Computed values

Experiment gives unstrained MgO (Fm-3m) a volume of 9.34 Å³/atom (296 K, diffraction). With DFT-PBE, we obtain for MgO (Fm-3m) (+3% biaxial strain in the (111) plane) a volume per atom of 10.3 A^3/atom.
With DFT-PBE, we obtain for rhombohedral ordered InP$_{0.2}$As$_{0.4}$Sb$_{0.4}$ (R3m) (at 2 GPa) a cell length a of 4.405 angstrom, a cell length c of 54.11 angstrom, a theoretical density of 5.471 g cm⁻³, a ⟨d$_{NN}$⟩ of 2.667 angstrom, a minimum first-shell distance around In of 2.548 angstrom and a longest In bond length in the first coordination shell of 2.827 angstrom.
With DFT-PBEsol, we obtain for Cu2SSe (P-6m2) (at 4 GPa) a cell length a of 3.628 angstrom, a cell length c of 5.194 angstrom, a theoretical density of 6.679 g cm⁻³, a ⟨d$_{NN}$⟩ of 2.451 angstrom and a Cu-site bond length averaged over the 7 nearest neighbours of 2.468 angstrom.
Measurements on AlCuO2 (R-3m) find an electronic permittivity of 5.1 (single crystal, in the basal plane, fit to refractive-index dispersion from interference fringes). Calculations on 2H-AlCuO$_{2}$ (P6$_{3}$/mmc) with DFT-PBEsol yield a lowest zone-center optical phonon frequency (negative if imaginary) of 72.56 1/cm, a ⟨ε$_{∞}$⟩ of 5.652, a mean long-wavelength refractive index of 2.377 and an optical birefringence (extraordinary minus ordinary) of -0.348.